Calculated properties

Experimentally, CuGaSe2 (I-42d) has a volume of 21.76 Å³/atom (293 K, diffraction). PBEsol predicts that CuGaSe2 in P4/mmm has a mean atomic volume of 17.7 Å3/atom. LDA gives trigonal Zn2SSe in P3m1, No. 156 (at 2 gigapascals) a mean atomic volume of 19.6 Å3/atom. optB86b-vdW gives tetragonal La2ScAlO6 in P4/mmm, No. 123 (at 3 gigapascals) a conduction-band effective mass of 0.62 m_e. PBEsol predicts that monoclinic Sc3Ga2AlN6 in Cm, No. 8 has a conduction-band effective mass of 0.32 m_e. rev-vdW-DF2 gives NaCl-type stannous selenide a maximum zone-centre phonon frequency ω_max of the modelled cell of 82.05 cm^-1. Measurements on unstrained SiO2 (Cc) find a volume of 14.74 Å³/atom (diffraction). PET-OMat-S (machine-learned potential) gives monoclinic silicon(IV) oxide in Cc, No. 9 (-1.2% [010] uniaxial strain) a mean atomic volume of 15.5 Å3/atom. As measured, AlSb (phase not stated) has a band gap of 1.6 eV (indirect, conduction minimum near X). PBE predicts that wurtzite aluminium antimonide has a calculated band gap E_g of 1.01 eV. PBE+D3(BJ) gives orthorhombic Mg7PbSe6Te2 in Amm2, No. 38 (+2.4% [001] uniaxial strain) a conduction-band effective mass of 0.61 m_e. RPBE gives orthorhombic strontium dihydride ((001) in-plane biaxial strain of -3.6%, no out-of-plane cell relaxation) a directional harmonic mean hole mass ⟨1/m_h*⟩⁻¹ of 2.405 m_e. Experiment gives unstrained KSrCO3F (P-6m2) an optical gap of 6.36 eV (single crystal, UV transmission cut-off wavelength). PBEsol gives hexagonal KSrCO3F in P-6m2, No. 187 ((0001) in-plane biaxial strain of +2%, no out-of-plane cell relaxation) a calculated band gap E_g of 4.25 eV. PET-MAD-S 1.6 (machine-learned potential) predicts that tetragonal MgSnO2 in P4/nmm, No. 129 has an energy relative to the Imma ordering of -26.46 meV/atom. PBE predicts that hexagonal Cu2FeSe3 in P-6m2, No. 187 (remark: not the ground state) has a net magnetic moment μ of 0.53 Bohr magnetons per atom. PBE predicts that orthorhombic CuInF4 in Cmmm, No. 65 has a net magnetic moment μ of 0.03 Bohr magnetons per atom. LDA predicts that hexagonal Ga2SbCl in P-6m2, No. 187 (at 2 gigapascals) has a mean atomic volume of 22.8 Å3/atom. PBEsol gives SnCSi14 in P-42m a D_calc of 2.832 g/cm³, an average nearest-neighbor distance ⟨d_NN⟩ of 2.233 Å, an a-axis length of 5.368 Å, a cell parameter along the c axis of 10.66 Å and an average distance from the C site to its 4 nearest neighbors of 1.981 Å. SevenNet-0+D3(BJ) (machine-learned potential) gives W4Se5Te3 in Cm a B_0 of 57 GPa. PBE gives trigonal PbMgSSe in P3m1, No. 156 (at 2 gigapascals) a mean atomic volume of 29.6 Å3/atom. PBEsol predicts that rhombohedral MgZnHf2O6 in R3, No. 146 has a B_0 of 161 GPa. r2SCAN predicts that orthorhombic PbGe7 in Pmm2, No. 25 has a density of states N(E) averaged over approximately E_F ± 0.2 eV of 0.039 states/eV per atom. PBE gives ZrC in Fm-3m (on the lattice of TiC) an average nearest-neighbor distance ⟨d_NN⟩ of 2.167 Å and an average distance from the Zr site to its 6 nearest neighbors of 2.167 Å. PBE predicts that monoclinic Ti3VO8 in Cm, No. 8 (-0.5% (001) biaxial strain) has a distance from V to its farthest first-shell neighbor of 1.666 Å and a strain along the (001) plane normal of 0.451 %. LDA gives monoclinic WGe3O8 in C2, No. 5 a lowest zone-center optical phonon frequency (negative if imaginary) of 64.23 cm^-1. RPBE predicts that Zr4In2BO in P-3m1 has a mean atomic volume of 19.3 Å3/atom. Experiment gives unstrained Ba4OBr6 (P63mc) a = 10.301 Å (single crystal, 173 K, single-crystal X-ray diffraction). PBE gives Ba4OBr6 in P63mc (-0.75% uniaxial strain along [0001]) an a-axis length of 10.53 Å, a cell parameter along the c axis of 8.016 Å, a D_calc of 4.505 g/cm³, an average nearest-neighbor distance ⟨d_NN⟩ of 2.991 Å, a smallest first-neighbour distance of oxygen of 2.560 Å and a distance from O to its farthest first-shell neighbor of 2.572 Å.